Within r²SCAN+D3(BJ), the Cu1 V3(010) surface (Cmmm) (9.7 Å film) is found to have a D(E) averaged from about 0.2 eV below to about 0.2 eV above E_F of 0.978 states/eV per atom.

Al2 Ni1 Sr1 (R3m) was studied in DFT (PBEsol), where its D(E) averaged from about 0.4 eV below to about 0.4 eV above E_F equals 0.584 states/eV per atom.

Within hybrid DFT (HSE06), the Al1 In1 O3(100) surface (Pnma) (5.2 Å film) is found to have a calculated direct band gap of 3.102 eV.

Within hybrid DFT (HSE06), a neutral S vacancy in Zr2S (P63/mmc) (24-atom cell, S-rich) (remark: doubtful: it includes the strain energy of another functional's geometry) is found to have a formation enthalpy of 4.8 eV.

Al substituting for Pt (next to 8 Pt and 4 Zn) in Pt5Pd2Zn (I4/mmm) (1 in 25) was studied in r²SCAN+SOC (remark: doubtful: it includes the strain energy of another functional's geometry), where its substitution energy equals -2.2 eV.

Within DFT (PBEsol), ScTi4Ir5 (P4/mmm) is found to have a K_0 of 228 GPa.

the Ag1 F5 Fr1(100) surface (C2/m) (4.4 Å film) was studied in hybrid DFT (HSE06), where its calculated band gap equals 0.0 eV.

Within DFT (PBEsol), a Pt-on-Ru substitution (7-fold site) in Co4 Ge2 Ru3 Si2 (P3m1) (1 in 9) is found to have a D(E) averaged from about 0.4 eV below to about 0.4 eV above E_F of 0.977 states/eV per atom, an electron spin polarization in an energy window around E_F of -11.50 % and a highest spin moment of any atom of 1.325 Bohr magnetons.

Within hybrid DFT (HSE06), a neutral H interstitial in Sr2RuRhO6 (R-3) (30-atom cell, from the pure elements) (remark: doubtful: it includes the strain energy of another functional's geometry) is found to have a formation enthalpy of -0.2 eV.

Within r²SCAN+D3(BJ)-ATM, the (100) surface of SrMg2O3 (Immm) (10.0 Å film) is found to have a calculated direct band gap of 3.010 eV.

the Cu1 Ni1 Rh1 Zn1(110) surface (F-43m) (6.1 Å film) was studied in vdW-DF-cx (remark: doubtful: the smearing may have much effect on the result), where its electron spin polarization in an energy window around E_F equals -6.30 % and its highest spin moment of any atom equals 0.061 Bohr magnetons.

Ba8 Fe3 Ga1 Se4 (Cm) was studied in SevenNet-l3i5 (machine-learned potential) (remark: doubtful: it relaxed to a cell whose proportions differ from the given one's by over 8%), where its formation energy from the elements equals -0.9 eV per atom.

Ag1 Al1 Mo8 Nb4 Ti2 (C2/m) was studied in PET-OMat-S (machine-learned potential), where its formation energy from the elements equals 0.1 eV per atom.

Sc8Ir2Cu3AuIn2 (Pm) was studied in DFT (PBEsol), where its formation energy from the elements equals -0.6 eV per atom.

the Cu3 Ru1 Y4(110) surface (P4/mmm) (12.0 Å film) was studied in hybrid DFT (HSE06), where its calculated band gap equals 0.0 eV.

As2 Mo9 Nb3 S6 Se16 (P31m) (close pair) was studied in MACE-MPA-0 (machine-learned potential) (remark: doubtful: it includes the strain energy of another functional's geometry), where its pair association energy (negative favors association) equals -0.371 eV.

Within r²SCAN-L, Hf2 Se3 Te3 Ti1 (P3m1) (remark: doubtful) is found to have a D(E) averaged from about 0.4 eV below to about 0.4 eV above E_F of 0.261 states/eV per atom.

Within TASK, the Mg1 Pb1 Se3 Sn1(11-20) surface (P3m1) (6.2 Å film) is found to have an electron affinity χ of 3.3 eV.

An O-on-C substitution (site 1 of 2) in Nb4AlC3 MAX phase (4.17% O) was studied in DFT (r2SCAN), where its D(E) averaged from about 0.4 eV below to about 0.4 eV above E_F equals 0.336 states/eV per atom.

An Al-on-Zn substitution in Ba2 Si3 Zn1 (Fmmm) (1 in 4) was studied in r²SCAN-L, where its D(E) averaged from about 0.4 eV below to about 0.4 eV above E_F equals 0.420 states/eV per atom.

A Lu-on-La substitution (next to 4 Ag and 8 Si) in Ag1 La2 Si3 (Fmmm) (1 in 8) was studied in hybrid DFT (HSE06), where its substitution energy equals 0.8 eV.

Ru substituting for Ge in ilmenite-type MgGeO3 (R-3) (25% Ru) was studied in DFT (r2SCAN), where its net μ_spin per cell equals 2 Bohr magnetons and its highest spin moment of any atom equals 1.562 Bohr magnetons.

In the lab, K2NiO2 (I4/mmm) shows a volume of 20.06 Å³/atom (diffraction). K2NiO2 (I4/mmm) was studied in DFT (r2SCAN), where its atomic volume equals 20 Å³ per atom.

InAlBAs3 (Pm) was studied in TPSS, where its D(E) averaged from about 0.4 eV below to about 0.4 eV above E_F equals 0.047 states/eV per atom.